Simulation summary

With AFQMC, we obtain for Sn2SeS in Pm a cohesive energy of 3.609 eV/atom.

Calculations on magnesium cyanamide in #166 with AFQMC yield a cohesive energy of 5.382 eV/atom.

Calculations on PNO in P32 with AFQMC yield a cohesive energy of 4.918 eV/atom.

Calculations on zinc germanate in #121 with AFQMC yield a cohesive energy of 4.303 eV/atom.

With AFQMC, we obtain for KBaBi in #216 a cohesive energy of 2.641 eV/atom.

Calculations on KNaPH in P3m1 with AFQMC yield a cohesive energy of 2.358 eV/atom.

With AFQMC, we obtain for AlB<sub>3</sub>As<sub>4</sub> in #8 a cohesive energy of 4.281 eV/atom.

With AFQMC, we obtain for NaO in C2/m a cohesive energy of 3.144 eV/atom.

With AFQMC, we obtain for SrCaO<sub>2</sub> in #141 a cohesive energy of 5.341 eV/atom.

Experiment gives GeTe (R3m) a cohesive energy of 589 kJ/mol (heats of formation). With AFQMC, we obtain for cubic germanium telluride a cohesive energy of 3.103 eV/atom.

Measurements on SiSe2 (phase not stated) find a cohesive energy of 3.61 eV per atom (heats of formation). With AFQMC, we obtain for silicon diselenide in #164 a cohesive energy of 3.731 eV/atom.

Calculations on wurtzite BAs in P63mc with AFQMC yield a cohesive energy of 4.625 eV/atom.

With AFQMC, we obtain for BaPbCl<sub>4</sub> in #123 a cohesive energy of 3.931 eV/atom.

With AFQMC, we obtain for MgCdS<sub>2</sub> in #160 a cohesive energy of 3.414 eV/atom.

Calculations on SrCaO<sub>4</sub> in #13 with AFQMC yield a cohesive energy of 4.521 eV/atom.

With AFQMC, we obtain for gamma-H<sub>4</sub>NBr a cohesive energy of 3.199 eV/atom.

With AFQMC, we obtain for potassium bifluoride in #166 a cohesive energy of 3.649 eV/atom.

With AFQMC, we obtain for Be2SnSiP4 in I-4 a cohesive energy of 4.037 eV/atom.

With AFQMC, we obtain for PbClBr in P3m1 a cohesive energy of 3.151 eV/atom.

With AFQMC, we obtain for AlGeP in #8 a cohesive energy of 4.170 eV/atom.

Experiment gives MgS (Fm-3m) a cohesive energy of 4.04 eV per atom (with the zero-point energy taken out). Calculations on wurtzite magnesium sulfide in #186 with AFQMC yield a cohesive energy of 4.000 eV/atom.

Experiment gives BN (phase not stated) a cohesive energy of 1286.9 kJ/mol (atomization enthalpy at 298 K). With AFQMC, we obtain for rock-salt boron nitride a cohesive energy of 4.835 eV/atom.

With AFQMC, we obtain for cesium hydrosulfide in #11 a cohesive energy of 2.995 eV/atom.

With AFQMC, we obtain for lithium aluminum disulfide in #122 a cohesive energy of 4.340 eV/atom.